DFT results

Formula	Symmetry	Functional	Polycrystalline shear modulus G [GPa]	E_iso [GPa]	Poisson coefficient ν in the isotropic approximation	Single-crystal elastic constant C11 [GPa]	Single-crystal elastic constant C12 [GPa]	Single-crystal elastic constant C13 [GPa]	experiment
B2 AlNi	-	PBE+D3	81.9	212	0.297	227	148	148	shear modulus 71.5 GPa (B2, 298 K), Young's modulus 183.1 GPa (ultrasonic pulse-echo), Poisson's ratio 0.318 (ultrasonic pulse-echo), C11 212 GPa, C12 143 GPa (B2, single crystal, 298 K)
orthorhombic BeSiN2	-	GGA-PBEsol	174	416	0.197	498	126	83.1	-
Mo	Im-3m	LDA	129	338	0.309	518	183	183	shear modulus 125.6 GPa, Young's modulus 317 GPa (polycrystal, as-rolled), Poisson's ratio 0.3, C11 464 GPa (bcc), C12 176 GPa (bcc, single crystal, 298 K)
Al2BeO4	#62	SCAN	166	404	0.220	452	129	112	shear modulus 160 GPa (chrysoberyl, single crystal, 298 K, isotropic average), Young's modulus 446 GPa, Poisson's ratio 0.3
rock-salt EuSe	#225	LAK	32.6	76.3	0.170	106	4.7	4.7	C11 116 GPa (cubic, 77 K), C12 12 GPa (cubic, 77 K)
CuSe3Br	#53	HSE	9.64	24.5	0.271	64.4	10.1	16.0	-
MnNaF3	#62	optB86b-vdW	26.2	69.3	0.321	118	44.8	54.0	-
orthorhombic FeGdO3	-	HSE06+D3	93.9	244	0.299	311	148	153	-
sylvanite AuAgTe4	-	B3LYP	12.4	30.9	0.243	45.9	13.2	16.2	-
Li2B4O7	#110	r²SCAN	45.8	101	0.106	129	-3.5	27.1	C11 126.7 GPa (single crystal), C12 1.1 GPa, C13 30 GPa (single crystal)
YB6	#221	HSE06+D3	86.3	225	0.301	509	27.8	27.8	Young's modulus 383 GPa
delafossite CrPdO2	-	RPBE	63.4	167	0.319	214	83.0	114	-
Zr2InC MAX phase	P63/mmc	RPBE	80.1	194	0.211	240	58.0	52.1	-
B2 RuAl	Pm-3m	HSE06+D3	132	336	0.274	397	174	174	shear modulus 106 GPa (polycrystal, experimental column of Table 8), Young's modulus 271 GPa (polycrystal, experimental column of Table 8), Poisson's ratio 0.28 (polycrystal, experimental column of Table 8)
orthorhombic OsB2	#59	BLYP	154	389	0.266	485	149	112	Young's modulus 410 GPa
GaP	-	BLYP	49.3	118	0.197	113	40.8	40.8	shear modulus 56 GPa (polycrystal, 298 K), Young's modulus 142.9 GPa (zincblende, isotropic polycrystal average), Poisson's ratio 0.244 (isotropic average of measured elastic constants), C11 140.5 GPa (quoted from Yogurtcu et al. 1981), C12 62.6 GPa (single crystal, Brillouin scattering)
V2Ni3O8	#64	PBE0	71.3	183	0.284	224	91.5	91.5	-
In2Au	#225	BEEF-vdW	14.4	38.7	0.344	59.3	32.5	32.5	-
BIBO (BiB3O6)	-	rev-vdW-DF2	30.1	74.3	0.234	214	62.9	65.2	-
BiMn2O5	Pbam	HSE	74.5	190	0.274	153	104	75.7	-
benitoite (TiBaSi3O9)	-	vdW-DF3-opt2	57.3	147	0.288	186	67.0	82.0	-
H-phase AlTi2N	-	vdW-DF-cx	124	296	0.199	326	72.3	95.4	shear modulus 112 GPa (ultrasonic pulse echo), Young's modulus 235 GPa (ceramic, approximate; hot pressed at 1300 C, about 96% AlTi2N with minor Ti3Al, TiN, Ti3AlN, ultrasonic), Poisson's ratio 0.238 (ultrasonic pulse echo)
Mn2SiO4	#62	B3LYP	47.1	125	0.326	158	84.8	74.1	shear modulus 54 GPa (olivine, single crystal, 298 K, isotropic average), Poisson's ratio 0.314 (olivine, single crystal, 298 K, Hill average of single-crystal constants, resonance)
hexagonal CrH	P63/mmc	r²SCAN	98.9	213	0.0773	206	4.4	34.6	-
AlB2-type ScB2	-	r2SCAN0	216	479	0.109	538	53.4	59.4	Young's modulus 480 GPa (experiment quoted from Levchenko et al.)
diamond cubic Si	Fd-3m	revTPSS	62.8	154	0.226	157	61.9	61.9	shear modulus 66.2 GPa, Young's modulus 169 GPa (diamond, 298 K, in the (111) plane), Poisson's ratio 0.27 (298 K), C11 165.7 GPa (cubic, single crystal), C12 63.9 GPa (cubic, single crystal, 298 K), C13 63.9 GPa (single crystal, literature standard; sample axes, axes 1 and 2 not cube axes)
pyrite-type NiS2	Pa-3	OFR2	64.5	160	0.236	188	57.4	57.4	-
NbIr	P4/mmm	vdW-DF3-opt2	111	293	0.321	455	143	201	Young's modulus 268 GPa (L1_0)
CsCl-type TlBr	Pm-3m	HSE	8.04	21.3	0.326	37.5	11.9	11.9	shear modulus 8.8 GPa, Young's modulus 23 GPa, Poisson's ratio 0.323 (CsCl type, single crystal, 298 K, Hill average of single-crystal constants, ultrasonic pulse), C11 37.6 GPa (cubic, single crystal, 298 K), C12 14.8 GPa (cubic, single crystal, 298 K)
Fe2Ca2O5	#62	LDA	63.3	165	0.305	211	102	80.6	-
γ-Ge3N4	-	rVV10	149	356	0.197	321	133	133	shear modulus 141 GPa (γ, spinel, nanoindentation)
diaoyudaoite (Al11NaO17)	-	BEEF-vdW	68.0	177	0.304	313	127	62.1	Young's modulus 210 GPa (beta alumina, ceramic, nominal composition), Poisson's ratio 0.25 (beta alumina, ceramic, nominal composition), C11 351 GPa (beta alumina, single crystal, optical interferometry), C12 136 GPa (beta alumina, single crystal, optical interferometry)